Simulation summary

At the r²SCAN level, xenotime thulium(III) phosphate shows a modulus of rigidity of 76 GPa and a Young's modulus E of 198 GPa. In the lab, TmPO4 (I41/amd) shows a Young's modulus of 162 GPa (polycrystal, 98% dense).